DFT results

r2SCAN+U run on PbBeMnO4 (space group Pnma) finished: bulk modulus K = 114 GPa
DFT (r2SCAN) run on intermetallic LuMgSn (space group I4/mmm, #139) finished: bulk modulus K = 64 GPa
DFT (r2SCAN) run on KInF4 (potassium tetrafluoroindate) (space group Cmc2_1, #36) finished: bulk modulus K = 25 GPa
DFT (r2SCAN) run on Pa4VS5 (protactinium vanadium sulfide) (space group R-3m, #166) finished: bulk modulus K = 114 GPa
DFT (r2SCAN) run on intermetallic Ce2PtIn8 (space group P4/mmm, #123) finished: bulk modulus K = 65 GPa
DFT (r2SCAN) run on intermetallic CrMn (space group Pm-3m, #221) finished: bulk modulus K = 84 GPa
r2SCAN+rVV10 run on ordered Hf0.5Zr0.5AsBr (space group Pmm2, #25) finished: bulk modulus K = 36 GPa
r2SCAN+rVV10 run on GeNa2Se3 (space group Cmc2_1, #36) finished: bulk modulus K = 26 GPa
r2SCAN+rVV10 run on ordered Cs1.5Rb0.5O (space group R-3m, #166) finished: bulk modulus K = 14 GPa
DFT (r2SCAN) run on Al3BO6 (space group P-1, #2) finished: bulk modulus K = 219 GPa
DFT (r2SCAN) run on intermetallic Tm3Lu3AuBi2 (space group P-62m, #189) finished: bulk modulus K = 67 GPa
DFT (r2SCAN) run on B2 GdZn finished: bulk modulus K = 62 GPa
DFT (r2SCAN) run on TiRu3B (titanium ruthenium boride) (space group Pm-3m, #221) finished: bulk modulus K = 260 GPa
DFT (r2SCAN) run on CaNiF6 (space group R-3) finished: bulk modulus K = 61 GPa
DFT (r2SCAN) run on Re6CoB2 (rhenium cobalt boride) (space group Pbcn, #60) finished: bulk modulus K = 388 GPa
DFT (r2SCAN) run on W7In (space group P4/mmm), no spin finished: bulk modulus K = 278 GPa
r2SCAN+rVV10 run on BaAu2SnSe4 (space group I222) finished: bulk modulus K = 32 GPa
r2SCAN+rVV10 run on zinc-blende HgSe (space group F-43m) finished: bulk modulus K = 53 GPa [expt.: bulk modulus = 51.66 GPa (ultrasonic elastic constants)]
r2SCAN+rVV10 run on Na2NiO2 (sodium nickel oxide) (space group C2/m, #12) finished: bulk modulus K = 85 GPa
DFT (r2SCAN) run on intermetallic Co2TaGa (space group Fm-3m, #225) finished: bulk modulus K = 219 GPa
DFT (r2SCAN) run on intermetallic GdAu2 (space group P6/mmm, #191) finished: bulk modulus K = 96 GPa
DFT (r2SCAN) run on CN4Si2 (space group Pc, #7), spin-restricted finished: bulk modulus K = 85 GPa
DFT (r2SCAN) run on CaVMoO6 (calcium vanadium molybdenum oxide) (space group Cm, #8) finished: bulk modulus K = 103 GPa
DFT (r2SCAN) run on LiHgIr2Te4 (space group P-3m1) finished: bulk modulus K = 41 GPa
DFT (r2SCAN) run on YMg2F7 (yttrium magnesium fluoride) (space group P-31m, #162) finished: bulk modulus K = 108 GPa
DFT (r2SCAN) run on intermetallic CaRh2Zn3 (space group P6/mmm, #191) finished: bulk modulus K = 110 GPa
r2SCAN+rVV10 run on C15O3Rb2 (space group P-6, #174) finished: bulk modulus K = 100 GPa
r2SCAN+rVV10 run on Tl5Tm2Bi3Te10 (thallium thulium bismuth telluride) (space group C2/m, #12) finished: bulk modulus K = 36 GPa
DFT (PBE) run on intermetallic Sc2Be15Zn2 (space group R-3m, #166) finished: bulk modulus K = 113 GPa
DFT (r2SCAN) run on CsCl-type TcV finished: bulk modulus K = 273 GPa
DFT (r2SCAN) run on ScPdP (scandium palladium phosphide) (space group Pnma, #62) finished: bulk modulus K = 146 GPa
DFT (PBE) run on Fe2NiP6 (iron nickel phosphide) (space group Pnnm, #58) finished: bulk modulus K = 164 GPa